DFT results

Calculations on rock-salt AgCl [Fm-3m] (+1.5% uniaxial strain along [110]) with PBEsol yield a volume of 20.2 Å³/atom. In the lab, unstrained AgCl (Fm-3m) shows a volume of 21.33 Å³/atom (diffraction).
With PBE, we obtain for Cd2SnSiN4 [Pc] a volume of 14.0 Å³/atom.
Calculations on CaTaSbO6 [F-43m] with rSCAN yield a calculated band gap of 3.71 eV.
With PBE, we obtain for LiNbBr3 [P63/mmc] a volume of 34.0 Å³/atom.
With PBEsol, we obtain for the cadmium sulfide CdS [P63mc] (keeping the CdSe lattice) a lowest optical phonon at the zone centre (negative if imaginary) of 50.05 cm⁻¹.
Calculations on ordered FeSe0.25Te0.75 [P4mm] (ε_[100] = -1.5%, uniaxial) with LDA yield a density of states within about 0.2 eV of the Fermi level of 0.670 states/eV per atom, a spin polarisation near the Fermi level of 18.00 % and a largest spin moment on one atom of 2.306 μB.
Calculations on SrAlS2F [P4/mmm] with revPBE yield a volume of 18.6 Å³/atom.
With PBE+D3(BJ), we obtain for Sb6TeSe5 [P3m1] a formation energy of -0.21 eV/atom.
Calculations on the silver sulfide Ag2S [Cmcm] with PBE yield a bulk modulus of 25 GPa.
Calculations on cinnabar-type HgSe with r²SCAN+D3(BJ) yield a calculated smallest direct gap of 1.093 eV. In the lab, HgSe (F-43m) shows a band gap of 0.0 eV (zero-gap material).
With r²SCAN, we obtain for Hf3Si3N8 [P31c] (keeping the Ge3Si3N8 lattice) a mean distance to the nearest neighbour of 1.752 Å and a mean distance from the Hf site to its 4 nearest neighbours of 2.000 Å.
With PBEsol, we obtain for the lanthanum scandium oxide LaScO3 [P3m1] (at a pressure of 12 GPa) a static dielectric constant of 19.0. When LaScO3 (Pnma) at ambient pressure is measured, the static permittivity is 30 (298 K).